{"compound": "Hf2MoIn", "space_group": "P4/mmm", "method": "r2SCAN+rVV10", "elongation of the equilibrium shape": 1, "flatness of the equilibrium shape": 1.25, "share of the equilibrium shape on its main form of face [%]": 29, "mean surface energy of the equilibrium shape [J/m²]": 2.211, "formation energy of a 5 nm particle [eV per atom]": 0.064, "sphericity of the equilibrium shape": 0.94}
{"compound": "Ca8Pt7TiF48", "space_group": "R-3", "method": "r2SCAN0", "magnetic moment [μB per atom]": 0.0}
{"compound": "HfZr4N", "space_group": "P63/mmc", "method": "r2SCAN meta-GGA", "computed band gap [eV]": 0.0}
{"compound": "SrTa2Ir2", "space_group": "I4/mmm", "method": "r2SCAN meta-GGA", "bulk modulus [GPa]": 142}
{"compound": "Ca16GaAl23O52", "space_group": "I-4", "method": "HSE06 hybrid DFT", "computed band gap with spin-orbit coupling [eV]": 5.52}
{"compound": "Co6NS8", "space_group": "Cm", "system": "nonmagnetic calculation", "method": "r2SCAN meta-GGA", "formation energy [eV per atom]": -0.3}
{"compound": "ScRhSi2", "space_group": "Pnma", "system": "neutral vacancy on the rhodium sublattice (V_Rh), μ_Rh at the Rh-rich limit", "method": "r2SCAN meta-GGA", "formation energy [eV]": 3.4}
{"compound": "Rh6AgIn5", "space_group": "Cmmm", "method": "r2SCAN meta-GGA", "density [g/cm³]": 11.07, "energy above competing phases [meV/atom]": -7, "cohesive energy [eV/atom]": 4.40, "states at Fermi level [per eV per atom]": 0.20}
{"compound": "ZrTiSb", "space_group": "I4/mmm", "method": "r2SCAN meta-GGA", "volume [Å³ per atom]": 21}
{"compound": "Ca4AuZr3V8O32", "space_group": "Cm", "method": "r2SCAN meta-GGA", "volume [Å³ per atom]": 13}
{"compound": "Bi3InTa4O16", "space_group": "P1", "system": "(001)-oriented surface", "method": "r2SCAN+rVV10", "remark": "from the mean of two faces 0.4 eV apart", "semilocal electron affinity [eV]": 2.67, "semilocal ionisation energy [eV]": 6.03}
{"compound": "Na3Mg2SbS6", "space_group": "C2/m", "method": "a calculation of effective masses (r2SCAN on HSE06's structure, without spin-orbit coupling)", "density-of-states mass of the electrons [mₑ]": 1.79, "density-of-states mass of the holes [mₑ]": 6.08, "mean hole mass [mₑ]": 1.34, "electrons' least distance to the next band, among the states near their edge [eV]": 2.76, "electron mass in the lightest direction [mₑ]": 0.72, "electron mass in the heaviest direction [mₑ]": 2.17}
{"compound": "HgCTe", "space_group": "Pmma", "method": "r2SCAN+rVV10", "density [g/cm³]": 9.16, "cohesive energy [eV/atom]": 2.77, "states at Fermi level [per eV per atom]": 0.263}
{"compound": "Y2CS", "space_group": "R-3m", "system": "(10-14) surface", "method": "r2SCAN meta-GGA", "semilocal electron affinity [eV]": 3.50, "semilocal ionisation energy [eV]": 3.63}
{"compound": "TiSn7O16", "space_group": "Immm", "method": "r2SCAN meta-GGA", "volume [Å³ per atom]": 12}
{"compound": "Be31CrO32", "space_group": "Cm", "method": "r2SCAN meta-GGA", "remark": "the magnetic order is undecided", "magnetic moment [μB per atom]": 0.1}
{"compound": "HfSi26C27", "space_group": "F-43m", "method": "r2SCANh", "computed band gap [eV]": 2.3}
{"compound": "CrVO4-type thallium(III) phosphate", "system": "(112)-oriented surface", "method": "r2SCAN+rVV10", "semilocal electron affinity [eV]": 6.47, "semilocal ionisation energy [eV]": 7.92}
{"compound": "Ta4NiB", "space_group": "P4/nbm", "system": "(102)-oriented surface, nonmagnetic calculation", "method": "r2SCAN meta-GGA", "work function [eV]": 3.9}
{"compound": "HfPtSi", "space_group": "Pnma", "system": "neutral vacancy on the hafnium sublattice (V_Hf), μ_Hf at the Hf-rich limit", "method": "r2SCAN meta-GGA", "formation energy [eV]": 3.6}
{"compound": "Sr6La2Al5Ta3O24", "space_group": "R-3m", "method": "HSE06 hybrid DFT", "computed band gap [eV]": 5.1}
{"compound": "inverse spinel Zn2SnO4", "space_group": "Imma", "method": "HSE06 hybrid DFT", "computed band gap [eV]": 2.8}
{"compound": "calcium titanate (CaTiO3)", "space_group": "R-3", "method": "r2SCAN meta-GGA", "bulk modulus [GPa]": 150, "measured": "CaTiO3 (Pnma): bulk modulus = 176 GPa"}
{"compound": "β-niobium oxynitride", "method": "r2SCAN+rVV10", "volume [Å³ per atom]": 11, "measured": "volume = 10.65 Å³/atom (diffraction)"}
{"compound": "K3GaSe3", "space_group": "P21/c", "method": "HSE06 hybrid DFT", "computed least direct gap [eV]": 3.35}
{"compound": "W2CuAl5", "space_group": "P-4m2", "method": "r2SCAN+rVV10", "formation energy [eV per atom]": -0.2}
{"compound": "Pb4Bi2Se7", "space_group": "C2/m", "method": "HSE06 hybrid DFT", "computed least direct gap [eV]": 0.56}
{"compound": "Cu2CdGeTe3Se", "space_group": "Cm", "method": "HSE06+D3", "magnetic moment [μB per atom]": 0.0}
{"compound": "AgMg2AlSe4", "space_group": "Pmn21", "method": "r2SCAN+rVV10", "magnetic moment [μB per atom]": 0.0}
{"compound": "Ga2AlAsSe3", "space_group": "Cm", "method": "r2SCAN meta-GGA", "shear modulus [GPa]": 28, "Young's modulus [GPa]": 69}
{"compound": "BaGd2MgO5", "space_group": "Immm", "method": "HSE06 hybrid DFT", "computed band gap [eV]": 4.4}
{"compound": "Ag2ZrF7", "space_group": "C2/c", "method": "r2SCAN+rVV10", "shear modulus [GPa]": 21, "Young's modulus [GPa]": 57}